First-principles data

* lead zinc selenide Pb$_5$ZnSe$_6$ (C2/m): PET-OMat-S (machine-learned potential) volume 28.3 Å³/atom
* SrCuSF (P4/nmm), -1.2% uniaxial strain along [001]: PBEsol volume 16.2 Å³/atom; vs measured: unstrained SrCuSF (P4/nmm): volume 16.94 Å³/atom (diffraction)
* Hf-Fe-Zn compound Hf$_4$Fe$_3$Zn (P4/mmm): HSE06 volume 16.0 Å³/atom
* Nb3B4 (Immm), +1.6% biaxial strain in the (010) plane: PBEsol volume 10.5 Å³/atom; vs measured: unstrained Nb3B4 (Immm): volume 10.97 Å³/atom (diffraction)
* Nb-Mo-Ir compound Nb$_2$MoIr (Fm-3m): PBEsol volume 16.0 Å³/atom
* Ba-Ni-Pb compound BaNiPb$_3$ (I4mm): PBEsol volume 27.3 Å³/atom
* barium lead tantalum sulfide BaPbTa$_2$S$_6$ (P4/mmm): r2SCAN+rVV10 volume 22.4 Å³/atom
* calcium magnesium lead phosphide CaMgPb$_2$P$_4$ (I-4): PBEsol volume 28.2 Å³/atom
* Ta-Hf-W compound TaHfW$_2$ (Fm-3m): PET-MAD-S 1.6 (machine-learned potential) volume 17.5 Å³/atom
* Al1 Ga1 S1 Se1 Te1 (P1), P1 order with 43% unlike pairs: r²SCAN volume 26.8 Å³/atom
* W-Pt compound W$_2$Pt$_3$ (I4/mmm): PET-OMAD-S (machine-learned potential) volume 15.1 Å³/atom
* palladium silver boride Pd$_6$Ag$_2$B (Fm-3m): r²SCAN volume 14.8 Å³/atom
* cesium platinum telluride Cs$_2$PtTe$_2$ (Immm): PBEsol volume 37.0 Å³/atom
* Rh-Ag-Cu compound RhAgCu$_2$ (Pmm2): r2SCAN+SOC volume 13.6 Å³/atom
* Co2ClI5 (Amm2): r2SCAN+rVV10 volume 31.0 Å³/atom
* Br2 Ge1 I1 (C2/m), at 3 GPa: HSE06+D3 volume 31.9 Å³/atom
* Co2WSi3 (P-4m2): SCAN+rVV10 volume 13.2 Å³/atom
* Ta-W-Mo compound Ta$_5$W$_4$Mo (P4/mmm): PET-OMat-S (machine-learned potential) volume 17.0 Å³/atom
* CrRu2Rh6 (C2/m): HSEsol volume 12.9 Å³/atom
* Sc8Si4TeSe3 (R-3m): r2SCAN+SOC volume 21.3 Å³/atom
* Ti-Au compound TiAu$_4$ (I4/m): PET-OMAD-S (machine-learned potential) volume 16.5 Å³/atom
* Rh-Al compound Rh$_7$Al (Fm-3m), -0.75% biaxial strain in the (001) plane: PBEsol volume 13.4 Å³/atom
* VRuCoIn (P4mm): PET-OMat-S (machine-learned potential) volume 14.5 Å³/atom
* LuNiGa2 (Cmcm): SevenNet-l3i5 (machine-learned potential) volume 16.6 Å³/atom